Within r²SCAN, Cs$_{3}$AuSn$_{4}$ (R3m, rhombohedral) is found to have an E$_{form}$ of -0.30 eV/atom.
Tl$_{3}$PbF$_{5}$ (P4/nmm, tetragonal) was studied in r²SCAN+rVV10, where its mean atomic volume equals 20.5 Å³ per atom.
KC4N3 (R-3c) was studied in r²SCAN, where its constant-volume dP/dT at room temperature calculated with the r2SCAN functional equals 1.51 MPa/K.
Experimentally, La5Bi3Br (P63/mcm) has a volume of 31.03 Å³/atom (diffraction). La$_{5}$Bi$_{3}$Br (P6$_{3}$/mcm, hexagonal) was studied in r²SCAN, where its mean atomic volume equals 31.9 Å³ per atom.
TiMoS2 (P-3m1) was studied in GGA-PBE, where its mean atomic volume equals 14.6 Å³ per atom.
Within GGA-PBE, Lu3Ir7B2 (R-3m) is found to have a mean atomic volume of 15.6 Å³ per atom.
When InP (F-43m) is measured, the volume is 25.41 Å³/atom (diffraction). rock-salt InP was studied in r²SCAN, where its mean atomic volume equals 20.7 Å³ per atom.
BaSi$_{3}$P$_{2}$Se$_{4}$ (C2, monoclinic) was studied in r²SCAN+rVV10, where its mean atomic volume equals 24.7 Å³ per atom.
cubic Laves phase LuIr$_{2}$ was studied in GGA-PBE, where its magnetic moment equals 0.00 μ_B/atom.
AsHBrCl$_{7}$ (P$\bar{1}$, triclinic) was studied in r²SCAN+rVV10, where its mean atomic volume equals 27.7 Å³ per atom.
HgPtF6 (C2/m) was studied in r²SCAN, where its E$_{form}$ equals -1.57 eV/atom.
FeSb (P6$_{3}$/mmc, hexagonal) was studied in GGA-PBEsol, where its magnetic moment equals 0.00 μ_B/atom.
Within r²SCAN, CeYNi$_{2}$P$_{2}$ (P$\bar{3}$m1, trigonal) is found to have an E$_{form}$ of -1.31 eV/atom.
Within r²SCAN, KZnGaAs$_{2}$ (P3m1, trigonal) is found to have a magnetic moment of 0.00 μ_B/atom.
Within r²SCAN+rVV10, Na5NiS4 (I-42m) is found to have a magnetic moment of 0.00 μ_B/atom.
scheelite-type LiBiMo$_{2}$O$_{8}$ (I$\bar{4}$, tetragonal) was studied in r²SCAN+rVV10, where its mean atomic volume equals 12.5 Å³ per atom.
Lu$_{8}$B$_{18}$O$_{27}$Cl$_{24}$ (R3, rhombohedral) was studied in r²SCAN+rVV10, where its theoretical density equals 3.48 g/cm³, its signed distance to the hull of all other phases (positive above) equals 42 meV per atom and its cohesive energy E$_{c}$ equals 5.91 eV/atom.
Within r²SCAN, CsLuCdTe$_{3}$ (Cmcm, orthorhombic) is found to have a magnetic moment of 0.00 μ_B/atom.
When Rb2WO4 (C2/m) is measured, the volume is 20.38 Å³/atom (diffraction). Within GGA-PBE, Rb$_{2}$WO$_{4}$ (Fd$\bar{3}$m, cubic) is found to have a mean atomic volume of 20.6 Å³ per atom.
Within GGA-PBE, CdBe3Te4 (I-42m) is found to have a theoretical min. direct gap of 2.13 eV.
PdCrCl6 (R3) was studied in r²SCAN+U (remark: the magnetic order is undecided), where its magnetic moment equals 0.25 μ_B/atom.
Within GGA-PBE, A15 Ti$_{3}$Ir is found to have a compression modulus of 165 GPa.
Na$_{2}$PtP (P6$_{3}$/mmc, hexagonal) was studied in the learned potential PET-MAD, at its own relaxed structure and not DFT's, where its volume V after geometry optimisation with a machine-learned force field equals 21.05 Å³ per atom, its E$_{f}$ (MLIP energies, MLIP-relaxed geometries) equals -0.548 eV/atom and its ML-potential decomposition energy (negative if stable, all structures relaxed with the same potential) equals 84 meV per atom.
Within GGA-PBE, LaSc6S8 (R-3) is found to have an E$_{form}$ of -1.73 eV/atom.